{"formula": "ZnV3O8", "sg": "Iba2", "xc": "r2SCAN+U", "remark": "the magnetic order is undecided", "largest atom-resolved magnetic moment [Bohr magnetons]": 0.70, "saturation magnetic polarisation Js [T]": 0.08, "magnetic energy difference ΔE = E_other − EFM (lowest-energy other order) [meV per magnetic atom]": 0.0}
{"formula": "Fe2ZnCl8", "sg": "C2/m, monoclinic", "xc": "r2SCAN+U+rVV10", "largest atom-resolved magnetic moment [Bohr magnetons]": 4.04, "saturation magnetic polarisation Js [T]": 0.00, "magnetic energy difference ΔE = E_other − EFM (lowest-energy other order) [meV per magnetic atom]": -8}
{"formula": "TiNi4GeO8", "sg": "Cm, monoclinic", "xc": "r2SCAN+U", "largest atom-resolved magnetic moment [Bohr magnetons]": 1.65, "saturation magnetic polarisation Js [T]": 0.32, "magnetic energy difference ΔE = E_other − EFM (lowest-energy other order) [meV per magnetic atom]": -17}
{"formula": "Ni6O7", "sg": "R-3, rhombohedral", "xc": "r2SCAN", "remark": "the magnetic order is undecided", "largest atom-resolved magnetic moment [Bohr magnetons]": 1.58, "saturation magnetic polarisation Js [T]": 0.19, "magnitude of the spin polarisation P at the Fermi energy [%]": 93, "magnetic energy difference ΔE = E_other − EFM (lowest-energy other order) [meV per magnetic atom]": -42}
{"formula": "VNiF6", "sg": "R-3, rhombohedral", "xc": "r2SCAN", "largest atom-resolved magnetic moment [Bohr magnetons]": 1.71, "saturation magnetic polarisation Js [T]": 0.00, "magnetic energy difference ΔE = E_other − EFM (lowest-energy other order) [meV per magnetic atom]": -17}
{"formula": "brannerite-type V2CuO6", "sg": "C2/m, monoclinic", "xc": "r2SCAN", "largest atom-resolved magnetic moment [Bohr magnetons]": 0.66, "saturation magnetic polarisation Js [T]": 0.00, "magnetic energy difference ΔE = E_other − EFM (lowest-energy other order) [meV per magnetic atom]": -4, "experiment": "V2CuO6 (triclinic, P-1): ordered moment = 0.7 μB (for Cu, 0 K, powder neutron diffraction with NMR extrapolation)"}
{"formula": "Bi3Tl3Ho10", "sg": "P-62m, hexagonal", "xc": "r2SCAN+rVV10", "remark": "4f moments left out; the magnetic order is undecided", "largest atom-resolved magnetic moment [Bohr magnetons]": 0.08, "saturation magnetic polarisation Js [T]": 0.03, "magnitude of the spin polarisation P at the Fermi energy [%]": 16, "magnetic energy difference ΔE = E_other − EFM (lowest-energy other order) [meV per magnetic atom]": 2}
{"formula": "Ba2IrO4", "sg": "I4/mmm", "xc": "r2SCAN", "remark": "the magnetic order is undecided", "largest atom-resolved magnetic moment [Bohr magnetons]": 0.40, "saturation magnetic polarisation Js [T]": 0.09, "magnitude of the spin polarisation P at the Fermi energy [%]": 33, "magnetic energy difference ΔE = E_other − EFM (lowest-energy other order) [meV per magnetic atom]": 0.0, "experiment": "ordered moment = 0.34 μB (for Ir, muon spin rotation)"}
{"formula": "Ba4N2Cl5", "sg": "Immm, orthorhombic", "xc": "vdW-DF3-opt2", "largest atom-resolved magnetic moment [Bohr magnetons]": 0.14, "saturation magnetic polarisation Js [T]": 0.00, "magnetic energy difference ΔE = E_other − EFM (lowest-energy other order) [meV per magnetic atom]": -26}
{"formula": "In3Sr4Ge", "sg": "Pmm2, orthorhombic", "xc": "r2SCAN", "largest atom-resolved magnetic moment [Bohr magnetons]": 0.10, "saturation magnetic polarisation Js [T]": 0.00, "magnitude of the spin polarisation P at the Fermi energy [%]": 0.00, "magnetic energy difference ΔE = E_other − EFM (lowest-energy other order) [meV per magnetic atom]": -24}
{"formula": "In4TiMg2", "sg": "Cmmm, orthorhombic", "xc": "r2SCAN", "largest atom-resolved magnetic moment [Bohr magnetons]": 0.94, "saturation magnetic polarisation Js [T]": 0.00, "magnitude of the spin polarisation P at the Fermi energy [%]": 0.00, "magnetic energy difference ΔE = E_other − EFM (lowest-energy other order) [meV per magnetic atom]": -16}
{"formula": "V2Lu2O7", "sg": "C2/m, monoclinic", "xc": "r2SCAN", "remark": "the magnetic order is undecided", "largest atom-resolved magnetic moment [Bohr magnetons]": 0.77, "saturation magnetic polarisation Js [T]": 0.15, "magnetic energy difference ΔE = E_other − EFM (lowest-energy other order) [meV per magnetic atom]": 0.0, "experiment": "V2Lu2O7 (Fd-3m): ordered moment = 0.95 μB (powder, for V, 5 K, SQUID saturation moment per V), net moment = 0.176 μB/atom (at 5 K, by magnetisation measurements, on a polycrystal)"}